DFT results

LiMgYAg [F-43m], 1:1 superlattice by DFT-PBEsol → average volume per atom 21.3 Å3/atom
ZrPdGa [P6_3/mmc] by DFT (LDA) → average volume per atom 16.2 Å3/atom
Ti2AgAu [P2/m], 4:4 superlattice by DFT-PBEsol → average volume per atom 16.3 Å3/atom
omega-phase Ti by EAM (force field) → average volume per atom 18.1 Å3/atom [measured: Ti (P63/mmc): volume 17.64 Å³/atom (diffraction)]
PdTeSe [P-3m1], 2 + 2 superlattice by rVV10 → average volume per atom 23.6 Å3/atom
In2SeS [P4/mmm], 1:1 superlattice by SG4 → average volume per atom 23.0 Å3/atom
Nb6CoRh [P-4m2], 2:2 superlattice by DFT-PBEsol → average volume per atom 16.3 Å3/atom
NbCo2Ga [Fm-3m] by MS1 → average volume per atom 13.0 Å3/atom [measured: volume 13.17 Å³/atom (diffraction)]
Sr2OTe [P4/nmm] by DFT-r2SCAN → average volume per atom 27.4 Å3/atom
InGaAl2Sb2As2 [P222], 2:2 superlattice by DFT-PBEsol → average volume per atom 21.6 Å3/atom
Zr2Ta2SeSTe6 [P3m1], 2 + 2 superlattice by r2SCAN+D3(BJ) → average volume per atom 27.2 Å3/atom
InHS [P-1] by HSE06+D3 → average volume per atom 22.7 Å3/atom
CeSeBr [P4/nmm] by SevenNet-l3i5 (machine-learned potential) → average volume per atom 26.8 Å3/atom
Y3PSb2 [I4/mmm] by DFT-HSE06 → average volume per atom 27.4 Å3/atom
UCuSn [P6_3/mmc] by DFT-PBEsol → average volume per atom 19.1 Å3/atom
Hf4Ga2BC [R3m], 1:1 superlattice by DFT-PBEsol → average volume per atom 16.5 Å3/atom
CsScO2 [R-3m] by SevenNet-0 (machine-learned potential) → average volume per atom 16.6 Å3/atom
Ta2Mo2CoIrRh2 [Pmmm], 1:1 superlattice by DFT-HSE06 → average volume per atom 14.5 Å3/atom
Ir2SnGe [P-6m2], 1 + 1 superlattice by DFT-r2SCAN → average volume per atom 17.9 Å3/atom
Sn2Cd2SeSTe2 [Pm] by r2SCAN+rVV10 → average volume per atom 27.3 Å3/atom
Ti6SnPb [P-3], 3:3 superlattice by DFT-HSE06 → average volume per atom 18.0 Å3/atom
InCrFBrCl [Pmmm], 1:1 superlattice by CHGNet 0.3.0 (machine-learned potential) (remark: doubtful: it relaxed to a cell whose proportions differ from the given one's by over 8%) → average volume per atom 24.7 Å3/atom
MgZnSbN3 [Cm], 1:1 superlattice by DFT-r2SCAN → average volume per atom 13.2 Å3/atom
Pt2Co3Cu3 [R-3m], 2:2 superlattice by EAM (force field) → average volume per atom 11.8 Å3/atom